DFT results

Compound	Symmetry	Case	Theory	Remark	Result	experiment
NiAs-type MgSe	P63/mmc	-	rSCAN	-	mean atomic volume 20 Å³/atom	-
trigonal Te	-	+0.8% biaxial strain in the (0001) plane	rev-vdW-DF2	without LO-TO splitting	highest Γ-point phonon frequency 126 cm-1	unstrained Te (P3221): highest zone-centre phonon 142 cm⁻¹ (Raman)
alpha-cristobalite SiO₂	P4₁2₁2, #92	at 3 GPa	Vashishta (force field)	-	lowest zone-centre optic mode frequency (negative when imaginary) 78.68 cm-1	-
Heusler InCo₂Fe	-	-	RPBE	doubtful	near-Fermi-level density of states (DOS, window half-width ≈ 0.2 eV) 0.334 states/eV per atom; spin polarization ratio near the Fermi energy 21.69 %	-